DFT results

- monoclinic Sn2Ni2CuAg3 (Pm): r²SCAN computed band-gap energy 0.0 eV
- rhombohedral zinc silicon nitride (R3m): GGA-PBE computed band-gap energy 0.6 eV
- HfSnSi2O8 (I-4m2): PBE0@PBE computed band-gap energy 5.5 eV
- Hg2ZnTe3 (C2), +1% uniaxial strain along [001]: LDA computed band-gap energy 0.4 eV
- monoclinic Cu2ZnCa3O6 (P2/m): r²SCAN computed band-gap energy 0.0 eV
- orthorhombic NbTaTi2O8 (Pnc2), lattice fixed to that of Al2TaNbO8: GGA-PBEsol computed band-gap energy 0.0 eV
- rutile GeO2 (P42/mnm), +1.2% biaxial strain in the (001) plane: HSE06@PBE computed band-gap energy 3.3 eV; vs experimental value: unstrained GeO2 (rutile, P42/mnm): band gap = 4.68 eV
- cubic ordered Mg0.25Zn0.75O (P-43m): PBE+D4 computed band-gap energy 1.2 eV; vs experimental value: Mg0.25Zn0.75O (alloy, P63mc): band gap = 3.83 eV (film, optical absorption)
- trigonal Nb2V3HfN6 (P3m1): GGA-PBEsol computed band-gap energy 0.0 eV
- rhombohedral alumina (R3m): HSE06@PBE computed band-gap energy 5.8 eV; vs experimental value: Al2O3 (phase not stated): band gap = 8.8 eV
- cubic cesium lead bromide, uniaxially strained by -2.4% along [111], zero transverse strain: PBE0 computed band-gap energy 2.8 eV
- hexagonal AlGa2N3 (P63mc), [0001], [11-20] shear strain component = +2.25%: PBE+D4 computed band-gap energy 2.5 eV; vs experimental value: AlGa2N3 (alloy, P63mc): band gap = 4.09 eV (film, photoluminescence peak)
- rhombohedral Rb2TeCl3Br3 (R3m): LDA computed band-gap energy 2.1 eV
- monoclinic Ga6SbPSe4 (C2/m): GGA-PBEsol computed band-gap energy 0.0 eV
- hexagonal ordered Sc0.75Al0.25N (P-6m2): LDA computed band-gap energy 0.9 eV
- cubic thallium lead iodide (Pm-3m), at 6 gigapascals: rVV10 computed band-gap energy 0.4 eV; vs experimental value: TlPbI3 (Cmcm) at ambient pressure: band gap = 2.3 eV
- tetragonal SnHfSe4 (P-4m2): HSEsol computed band-gap energy 0.0 eV
- rhombohedral Al2NaAs2 (R-3m): LDA computed band-gap energy 0.0 eV
- rhombohedral NbTaLi2O6 (R3), -2% equibiaxial strain in (0001): HSE06@PBE computed band-gap energy 5.5 eV
- orthorhombic NbW2TiSi4 (Pmm2): rVV10 computed band-gap energy 0.0 eV
- hexagonal ZnK6Se4 (P63mc): HSE06@PBE computed band-gap energy 2.5 eV
- cubic zirconium tetraiodide (P-43m): PBE0@PBE computed band-gap energy 4.4 eV
- hexagonal ZnAgLa (P-6m2): r²SCAN computed band-gap energy 0.0 eV
- trigonal MoWSe2Te2 (P3m1): GW (G₀W₀@PBE) computed band-gap energy 0.9 eV